BEEF-vdW gives Sc2RuCo in P4/mmm a ΔEf of -0.47 eV per atom.
r2SCAN meta-GGA predicts that HfTaPt10 in C2/m has a lowest Γ-point phonon frequency excluding acoustic modes (imaginary reported as negative) of 67.51 cm⁻¹.
r2SCAN meta-GGA predicts that Pb2SSe in C2/m ((001) biaxial strain, ε∥ = -3%, ε⊥ = 0) has a calculated smallest direct gap of 0.415 eV. As measured, unstrained PbS0.5Se0.5 (alloy, Fm-3m) has a band gap of 0.33 eV (300 K).
HISS predicts that Tl2H2I3Br in Fmm2 (ε_biax = +1% in the (001) plane) (remark: without LO-TO splitting) has a highest-frequency Γ mode without LO–TO splitting of 1812 cm⁻¹.
HSE06 hybrid DFT gives TaMoPt2Al4 in Pmmm a density of states N(E) averaged over approximately EF ± 0.2 eV of 0.326 states/eV per atom.
HSEsol gives Zn2SSe in I-42d a calculated smallest direct gap of 2.695 eV.
BEEF-vdW predicts that Nb2MoZn in P4/mmm (under uniaxial strain of -2.25% in the [110] direction) has a mean atomic volume of 16.6 Å³ per atom.
HSE12 gives TaPt3 in Pm-3m (remark: without LO-TO splitting) a highest-frequency Γ mode without LO–TO splitting of 165 cm⁻¹.
PET-OMat-S (machine-learned potential) gives Ti8In in I4/mmm a bulk modulus B0 of 99 GPa.
mBEEF gives Sn4SiGe3 in Pmm2 (shear strain of +4.5% between the [001] and [100] directions) a density of states N(E) averaged over approximately EF ± 0.2 eV of 0.074 states/eV per atom.
DFT-LDA predicts that Ge4SF6 in R3 has a mh* (harmonic average over directions) of 0.923 mₑ.
MACE-MPA-0 (machine-learned potential) gives Zr3Ni in P4/mmm a lowest Γ-point phonon frequency excluding acoustic modes (imaginary reported as negative) of 89.84 cm⁻¹.